Computed values

Crystal & Symmetry & Method & Atomic volume [Å³ per atom] & experiment \\
\hline
Zn15PtO16 & Cm & DFT (r2SCAN) & 12.0 & - \\
CsI2 & I4/mmm & r²SCAN+rVV10 & 51.8 & - \\
Al7MnAg8Te16 & I-4 & HSEsol & 29.9 & - \\
CsAsBr4 & P-1 & r²SCAN+rVV10 & 33.2 & - \\
Sr3TeO6 & P2_1/c & DFT (r2SCAN) & 14.9 & Sr3TeO6 (P-1): volume = 14.36 Å³/atom (296 K, diffraction) \\
Ho2C2Se & C2/c & DFT (r2SCAN) & 17.8 & - \\
Bi2AsTe & R-3m & r²SCAN+rVV10 & 29.6 & - \\
HfNiGe & Pnma & r²SCANh & 15.1 & - \\
NbTa2In2S6 & P-62m & r²SCAN+rVV10 & 20.9 & - \\
Ta2YN4 & Cmcm & DFT (r2SCAN) & 11.7 & - \\
ScAsS & P4/nmm & DFT (r2SCAN) & 18.2 & - \\
scheelite-type LuVO4 & I41/a & r²SCAN+rVV10 & 11.2 & LuVO4 (I41/amd): volume = 12.80 Å³/atom (298 K, diffraction) \\
PtCrSbO6 & P42nm & r²SCAN+U & 10.8 & - \\
Sm2C2Te & C2/c & hybrid DFT (HSE06) & 21.3 & - \\
TcK3N3 & P2_1/c & DFT (r2SCAN) & 19.4 & - \\
HfTiCN & R3m & r²SCAN+rVV10 & 10.9 & - \\